Calculated properties

Calculations on Sn2WO7 [Pmma] with r2SCAN+rVV10 yield a volume of 13.5 Å³ per atom.
Calculations on TaAlO4 [I4_1/a, No. 88] with r2SCAN yield a volume of 9.6 Å³ per atom. Experiment gives TaAlO4 (C2/m) a volume of 11.73 Å³/atom (diffraction).
With r2SCAN+rVV10, we obtain for NiAu4S3 [Pm] a volume of 18.1 Å³ per atom.
With r2SCAN, we obtain for YMgPd [P-62m] a volume of 21.7 Å³ per atom.
With r2SCAN, we obtain for Mo3BN5 [P-1, No. 2] a volume of 11.6 Å³ per atom.
Calculations on Sc4PbCaK6S12 [P-1, No. 2] with HSE06 yield a volume of 24.0 Å³ per atom.
Calculations on Ta2InN2 [Amm2, No. 38] with r2SCAN yield a volume of 14.2 Å³ per atom.
Calculations on Fr2KSb [F-43m] with r2SCAN+rVV10 yield a volume of 45.8 Å³ per atom.
With r2SCAN, we obtain for Fe2ScSi2 [Pbcm, No. 57] a volume of 13.2 Å³ per atom. In experiments on it, the volume is 13.44 Å³/atom (diffraction).
With r2SCAN+rVV10, we obtain for TiZrZn2Te6 [Pm, No. 6] a volume of 28.5 Å³ per atom.
With r2SCAN, we obtain for InGeO [C2/m] a volume of 21.4 Å³ per atom.
With r2SCAN, we obtain for YMnO4 [I41/amd] a volume of 13.1 Å³ per atom.
Calculations on Hg2CuSi2F13 [P-1, No. 2] (spin-unpolarized) with r2SCAN yield a volume of 14.8 Å³ per atom.
With r2SCAN, we obtain for Nb4Ge3 [P2/m, No. 10] a volume of 16.6 Å³ per atom.
Calculations on Fr3KPt2BiSb3 [Pm] with r2SCAN+rVV10 yield a volume of 38.6 Å³ per atom.
Calculations on NaFePd6 [Fm-3m] with r2SCAN yield a volume of 14.9 Å³ per atom.
With r2SCAN+rVV10, we obtain for Sc2Mg2Se5 [C2/m, No. 12] a volume of 22.4 Å³ per atom.
Calculations on InNiC [P3, No. 143] with r2SCAN yield a volume of 14.1 Å³ per atom.
With r2SCAN, we obtain for Mn6Mo3TiGe2 [P3m1, No. 156] a volume of 13.6 Å³ per atom.
Calculations on TiNiSiO5 [Cc, No. 9] with r2SCAN+U yield a volume of 10.8 Å³ per atom.
With r2SCAN+U+rVV10, we obtain for SnCrF7 [P4/mbm, No. 127] a volume of 12.4 Å³ per atom.
Calculations on Nb12CrO10 [I4mm, No. 107] with r2SCAN yield a volume of 12.8 Å³ per atom.
With r2SCAN+rVV10, we obtain for Bi2GeSe5 [P21/c] a volume of 29.6 Å³ per atom.
With r2SCAN, we obtain for RuAlO4 [P2_1/c, No. 14] a volume of 9.8 Å³ per atom.